First-principles data

Calculations on Ag2GeInSr (#44) with PBEsol (remark: without LO-TO splitting) yield a highest optical phonon frequency at Γ of 206 cm⁻¹. With PBEsol, we obtain for RbBa2O6At (R-3) (remark: without LO-TO splitting) a highest optical phonon frequency at Γ of 633 cm⁻¹. With PBEsol, we obtain for SrAg4P2 (R-3m) (remark: without LO-TO splitting) a highest optical phonon frequency at Γ of 236 cm⁻¹. With PBEsol, we obtain for AlCu2Ni2 (#139) (-1% biaxial strain in the (001) plane) (remark: without LO-TO splitting) a highest optical phonon frequency at Γ of 338 cm⁻¹. Calculations on Au5F8La (#119) (on the lattice of LaAg5F8) with PET-MAD-S 1.6 (machine-learned potential) (remark: without LO-TO splitting) yield a highest optical phonon frequency at Γ of 452 cm⁻¹. Calculations on AlCuNiTi (#216) with PBEsol (remark: without LO-TO splitting) yield a highest optical phonon frequency at Γ of 313 cm⁻¹. With r2SCAN, we obtain for MnNi4Pt (#65) (remark: without LO-TO splitting) a highest optical phonon frequency at Γ of 265 cm⁻¹. With PBEsol, we obtain for Au2TaTi3 (#38) (remark: without LO-TO splitting) a highest optical phonon frequency at Γ of 292 cm⁻¹. Calculations on CuPt3 (#47) with r2SCAN (remark: without LO-TO splitting) yield a highest optical phonon frequency at Γ of 193 cm⁻¹. Calculations on half-Heusler AuPbSc with LDA (remark: without LO-TO splitting) yield a highest optical phonon frequency at Γ of 185 cm⁻¹. Calculations on 1T-platinum ditelluride (+1% uniaxial strain along [11-20], other dimensions held) with PBEsol (remark: without LO-TO splitting) yield a highest optical phonon frequency at Γ of 169 cm⁻¹. With PET-OMAD-S+D3(BJ) (machine-learned potential), we obtain for BaO6TeW (#143) (remark: without LO-TO splitting) a highest optical phonon frequency at Γ of 838 cm⁻¹. Calculations on Au2CuSn (#160) (-1.5% biaxial strain in the (10-10) plane, other dimensions held) with r2SCAN (remark: without LO-TO splitting) yield a highest optical phonon frequency at Γ of 196 cm⁻¹. Calculations on InPtRu2 (#139) with PET-MAD-S 1.6 (machine-learned potential) (remark: without LO-TO splitting) yield a highest optical phonon frequency at Γ of 230 cm⁻¹. Calculations on Zn2Mg2SeTe3 (R3m) (+2% uniaxial strain along [11-20], other dimensions held) with HSE06 (remark: without LO-TO splitting) yield a highest optical phonon frequency at Γ of 284 cm⁻¹. Calculations on HfPSe (Immm) with r2SCAN (remark: without LO-TO splitting) yield a highest optical phonon frequency at Γ of 373 cm⁻¹. With PBEsol, we obtain for Nb2GaC MAX phase (P63/mmc) (+0.75% biaxial strain in the (0001) plane) (remark: without LO-TO splitting) a highest optical phonon frequency at Γ of 649 cm⁻¹. With r2SCAN, we obtain for IrMgRuTi (#216) (remark: without LO-TO splitting) a highest optical phonon frequency at Γ of 347 cm⁻¹. Calculations on vanadium(IV) oxide (#194) with r²SCAN+D3(BJ) (remark: without LO-TO splitting) yield a highest optical phonon frequency at Γ of 757 cm⁻¹. In the lab, VO2 (low-temperature phase, P21/c) shows a highest zone-centre phonon of 710 cm⁻¹ (infrared-active, E perpendicular to a_m, infrared spectroscopy). Calculations on Pb3SnTe4 (#166) with PET-OMAD-S (machine-learned potential) (remark: without LO-TO splitting) yield a highest optical phonon frequency at Γ of 128 cm⁻¹. When Sn0.25Pb0.75Te (alloy, Fm-3m) is measured, the highest zone-centre phonon is 35.7 cm⁻¹ (film, 300 K, infrared reflectivity). Calculations on Pb4SSnTe4 (#166) (+1% biaxial strain in the (10-10) plane) with PBEsol (remark: without LO-TO splitting) yield a highest optical phonon frequency at Γ of 180 cm⁻¹. With MACE-MPA-0 (machine-learned potential), we obtain for Al2GaLuO6 (#160) (remark: without LO-TO splitting) a highest optical phonon frequency at Γ of 705 cm⁻¹. With PBEsol, we obtain for HfN3TiZr (#44) (remark: without LO-TO splitting) a highest optical phonon frequency at Γ of 580 cm⁻¹. Calculations on Mg3O6Sc2 (#160) with PBEsol (remark: without LO-TO splitting) yield a highest optical phonon frequency at Γ of 683 cm⁻¹. Calculations on Na2TiTeO6 (R3) (-2.4% biaxial strain in the (0001) plane, other dimensions held) with HSE06 (remark: without LO-TO splitting) yield a highest optical phonon frequency at Γ of 754 cm⁻¹. With HISS, we obtain for CuLuOTe (#129) (remark: without LO-TO splitting) a highest optical phonon frequency at Γ of 525 cm⁻¹. Calculations on CdO6SeZr (#149) with LDA+U (remark: without LO-TO splitting) yield a highest optical phonon frequency at Γ of 686 cm⁻¹. Calculations on RbYF4 (P4/mmm) with r2SCAN (remark: without LO-TO splitting) yield a highest optical phonon frequency at Γ of 417 cm⁻¹. Calculations on Ba4Cl4ISb (#8) (+1% uniaxial strain along [010]) with r2SCAN (remark: without LO-TO splitting) yield a highest optical phonon frequency at Γ of 187 cm⁻¹. Calculations on InSSiTe2 (#5) (at 0.5 GPa) with r²SCAN+D3(BJ) (remark: without LO-TO splitting) yield a highest optical phonon frequency at Γ of 532 cm⁻¹. With r2SCAN, we obtain for Ge7C (Amm2) (-1.6% biaxial strain in the (001) plane) (remark: without LO-TO splitting) a highest optical phonon frequency at Γ of 547 cm⁻¹. With HSE06+D3(BJ), we obtain for HfMo3S5Te3 (#156) (remark: without LO-TO splitting) a highest optical phonon frequency at Γ of 472 cm⁻¹.